- AlN (aluminium nitride) (F-43m), +1.5% uniaxial strain along [111], other dimensions held: GW (G0W0@HSE06) calculated energy gap 5.3 eV; vs experiment: unstrained AlN (zincblende, F-43m): band gap 5.34 eV
- MoPd2 (I4/mmm): HSEsol calculated energy gap 0.0 eV
- GaSi3C3N (Pm): M08-HX calculated energy gap 6.1 eV
- Ag (metallic silver): HSEsol+SOC calculated energy gap 0.0 eV; vs experiment: band gap 0 eV (a metal, no gap)
- IrPtRu2Ni4Si4 (I4mm): r²SCAN calculated energy gap 0.0 eV
- Al5Si (Cmmm): vdW-DF-C09 calculated energy gap 0.0 eV
- W2MoS6 (Cm): HSE06+D3(BJ) calculated energy gap 1.3 eV
- RaAu2Cl6 (Immm): optB86b-vdW calculated energy gap 0.0 eV
- TaNi (P4/nmm), +1.5% biaxial strain in the (001) plane: HISS calculated energy gap 0.0 eV
- Cs3Li3P2 (R-3m): WC calculated energy gap 1.2 eV
- AlInS3 (Cc): r²SCAN calculated energy gap 2.6 eV
- NbS (niobium(II) sulfide) (Pm-3m): HSE06 calculated energy gap 0.0 eV
- Y2CS (R3m): PBEsol calculated energy gap 0.2 eV
- NaLaVO4 (P4/nmm), -0.75% uniaxial strain along [001]: HSE06 (remark: not the ground state) calculated energy gap 2.4 eV
- HfZrSe3Te (P3m1): rev-vdW-DF2 calculated energy gap 0.0 eV
- Cd2SnTe2Se2 (P2), at 6 GPa: HSE06 calculated energy gap 0.9 eV
- Ba2TiOS3 (Immm): DD-PBE0 calculated energy gap 1.7 eV
- AlInGa4PAs5 (Pmm2): PBEsol calculated energy gap 0.7 eV
- BiTeF (P6_3mc), -1% biaxial strain in the (0001) plane: SOGGA calculated energy gap 1.3 eV
- CdNSe3 (R-3): optB88-vdW calculated energy gap 0.0 eV
- HfZrTi2N4 (Cmmm): PBEsol calculated energy gap 0.0 eV
- Fe2Co (I4/mmm), at 8 GPa: PBEsol+SOC calculated energy gap 0.0 eV
- K2LuTlI6 (R3): r2SCAN+D3(BJ)-ATM calculated energy gap 3.6 eV
- HfTe2 (hafnium(IV) telluride) (P6_3mc), -2% biaxial strain in the (0001) plane: HSE06 calculated energy gap 0.0 eV
- AgCuAl2Te4 (I-4), +3% biaxial strain in the (100) plane, other dimensions held: evGW0@r2SCAN calculated energy gap 1.8 eV
- Ag3Al5 (Fmm2): HSE06 calculated energy gap 0.0 eV
- K2YO6I (Fm-3m): HSE06 calculated energy gap 4.0 eV
- Ba2SrMg2Sb4 (C2/m): r2SCAN+rVV10 calculated energy gap 0.0 eV
- In2B2N3As (Pmm2): HSE06 calculated energy gap 0.0 eV
- ScRhPd2 (P4/mmm): HSE06 calculated energy gap 0.0 eV
- LuRu3B2 (P6/mmm): r²SCAN calculated energy gap 0.0 eV; vs experiment: band gap 0 eV (a metal, no gap)
- Nb3Au (P4/mmm): LDA+SOC calculated energy gap 0.0 eV; vs experiment: Nb3Au (A15, Pm-3n): band gap 0 eV (a metal, no gap)